PET-OMAD-S (machine-learned potential) run on In2AlBN4 in P3m1, 2 + 2 superlattice finished: volume per atom = 11.8 Å³/atom
DFT (PBE) run on MnP-type PdGe finished: cell parameter a = 5.834 Å, length of lattice vector b = 3.586 Å, cell parameter along the c axis = 6.329 Å, mass density = 8.982 g/cc, average nearest-neighbour interatomic distance = 2.517 Å, average distance from Pd to its 10 nearest neighbors = 2.765 Å [observed: a = 5.8, b = 3.5 Å (powder, X-ray diffraction, on the paper's own axes)]
rev-vdW-DF2 run on PdCl₂ in C2/c finished: ΔH_f = -0.57 eV per atom [observed: PdCl2 (hexagonal): formation enthalpy = -173.2 kJ/mol, or -0.5984 eV/atom (298 K)]
DFT-LDA run on CdF2, sheet, two layers, parallel, F over F finished: binding energy per unit area between the two layers = 0.098 J/m2
PET-OMAD-S (machine-learned potential) run on TiMo₂RuCN in Pmm2, 2 + 2 superlattice finished: volume per atom = 11.7 Å³/atom
PET-OMat-S+D3(BJ) (machine-learned potential) run on Bi₂Te₃, atomically thin sheet, two layers, turned 180°, Te over Bi finished: binding energy per unit area between the two layers = 0.359 J/m2
DFT (PBE) run on wurtzite CdS in P6₃mc finished: cell parameter a = 4.197 Å, cell parameter along the c axis = 6.828 Å, mass density = 4.607 g/cc, average nearest-neighbour interatomic distance = 2.565 Å, average distance from Cd to its 4 nearest neighbors = 2.567 Å [observed: a = 4.16, c = 6.756 Å (wurtzite), density = 4.82 g/cm³ (300 K)]
PW91 run on Cu2ZnSnSe2S2 in P-4, 2 + 2 superlattice finished: volume per atom = 22.3 Å³/atom
DFT (PBE) run on Al2VSbO8 in P3m1, 1 + 1 superlattice finished: hole eff. mass (directional harmonic avg.) = 1.975 m₀
PBE0@PBE run on Si3H, sheet, two layers, turned 180°, H over H finished: computed minimum direct band gap = 2.791 eV
hybrid DFT (HSE06) run on PbCdSeS in R3m finished: computed band-gap energy = 1.27 eV
rSCAN run on TiTe2, sheet finished: DOS within ~0.2 eV of E_F = 0.435 states/eV per atom